* Ga3STe2 (space group P-3m1), P3m1-type order, 17% pairs of dissimilar atoms: WC (remark: doubtful: it includes the strain energy of another functional's geometry) formation energy from the elements -0.29 eV atom⁻¹
* Ni3Cu3Al2 (space group P-4m2), -1.5% biaxial strain in the (110) plane: PBEsol length of lattice vector a 3.651 Å, cell length c 6.716 Å, calculated density 7.808 g/cm³, mean NN distance 2.464 Å, shortest Ni nearest-neighbour distance 2.448 Å, largest Ni–ligand distance in the first coordination shell 2.618 Å
* L12 AuCu3, under biaxial strain of -0.8% in the (001) plane: PBEsol (remark: doubtful) average Fermi velocity 8.202 10⁵ m/s
* Ge3Si3N8 (space group P-6), -2.25% biaxial strain in the (0001) plane: mBJ reciprocal of the direction-averaged inverse hole effective mass 1.520 m0
* Bi2Pt (space group P-3m1), P-3m1 symmetry prior to optimization: LDA density of states N(E) averaged over approximately E_F ± 0.2 eV 0.596 states/eV per atom, total energy with respect to the Pa-3 structure 49.69 meV/atom
* KGaHg2 (space group F-43m): PET-MAD-S 1.6 (machine-learned potential) (remark: without LO-TO splitting) highest-frequency Γ mode without LO–TO splitting 162 cm⁻¹
* CGa2S (space group R3m): HSE06@PBE theoretical min. direct gap 2.057 eV
* SeTeW, 2D form, isotropic in-plane strain of +1.5%: PBE theoretical E_g 1.14 eV
* Ge2S3Sn (space group I4/mmm): SevenNet-l3i5 (machine-learned potential) (remark: without LO-TO splitting) highest-frequency Γ mode without LO–TO splitting 225 cm⁻¹
* ClNa: MACE-MPA-0 (machine-learned potential) V/N 23.3 Å3/atom; vs experiment: volume 22.43 Å³/atom (diffraction)
* CNNb2 (space group P4/mmm): PBEsol density of states N(E) averaged over approximately E_F ± 0.2 eV 0.430 states/eV per atom, average Fermi velocity 7.971 10⁵ m/s
* CaF2HfO2 (space group R3m), lattice parameters set to CaTiO2F2 values: revPBE theoretical E_g 4.35 eV
* cubic CsGeI3: AM05 B_0 19 GPa
* Cu4AlGa3O8 (space group P-3m1): LDA V/N 10.5 Å3/atom
* I6PbTl4 (space group Pbam): HSE03 theoretical min. direct gap 2.625 eV; vs experiment: band gap 2.35 eV (295 K, optical absorption edge)
* S8Sn3Ti (space group R-3m), +3% uniaxial deformation along [11-20]: PBEsol average strain perpendicular to the loading direction -0.728 %
* N4Ti7Zr (space group Cm), +2% (001) biaxial strain, out-of-plane dimension fixed: PBEsol density of states N(E) averaged over approximately E_F ± 0.4 eV 0.545 states/eV per atom, strain-induced change in total energy 14.26 meV/atom, mean biaxial stress (tension positive) 9.013 GPa
* LiNbO3 (space group C2/c): PBE formation energy from the elements -2.53 eV atom⁻¹; vs experiment: LiNbO3 (hexagonal, R3c): formation enthalpy -1365.2 kJ/mol (298 K)
* CGePbSn (space group R3m): PET-OMAD-S (machine-learned potential) (remark: without LO-TO splitting) highest-frequency Γ mode without LO–TO splitting 590 cm⁻¹
* Ba2ZnBi2 (space group Ibam): PET-OMat-S (machine-learned potential) V/N 39.0 Å3/atom; vs experiment: volume 36.96 Å³/atom (200 K, diffraction)
* S2SeTeZn4 (space group P-4m2): PBEsol (remark: doubtful) reciprocal of the direction-averaged inverse hole effective mass 0.308 m0
* Fe12K2P7 (space group P-6): PBE length of lattice vector a 9.175 Å, cell length c 3.617 Å
* Ga3In4Sb7 (space group R3m), R3m-type order, 43% pairs of dissimilar atoms: SCAN (remark: doubtful: it includes the strain energy of another functional's geometry) relative energy taking the R3m atomic ordering with 29% unlike-species pairs as zero 0.569 meV/atom
* MoO9Re2 (space group Cmmm): MS2 (remark: doubtful: it includes the strain energy of another functional's geometry) formation energy from the elements -1.68 eV atom⁻¹